Simulation summary

When the (110) surface of TiGeO4 (space group C2/m) (10.5 Å film) is calculated with HISS, the calculated band gap is 5.32 eV.
When the (001) surface of BaAg2GeS4 (space group I222) (4.0 Å film) is calculated with HSE06 hybrid DFT, the calculated band gap is 3.15 eV. Experimentally, bulk BaAg2GeS4 (tetragonal, I-42m) has a band gap of 2.02 eV.
We ran HSE06 hybrid DFT on ordered Zr0.25Ti0.75N (space group #139) and found that its calculated band gap is 0.00 eV.
When ordered Cd0.5Zn0.5S (010) (space group #26) (6.9 Å film) is calculated with evGW0@PBEsol, the calculated band gap is 3.94 eV.
When perovskite CaNbO3 is calculated with HSE06 hybrid DFT, the calculated band gap is 0.00 eV.
When Sr3V2O8 (space group R-3m) is calculated with DFT-LDA, the calculated band gap is 3.66 eV. When it is measured, the band gap is 3.75 eV (powder, UV-vis diffuse reflectance).
When AgAl4Pd3Sr2 (space group #115) is calculated with optPBE-vdW, the calculated band gap is 0.00 eV.
When Cl2Li (100) (space group #2) (14.0 Å film) is calculated with HISS, the calculated band gap is 5.10 eV.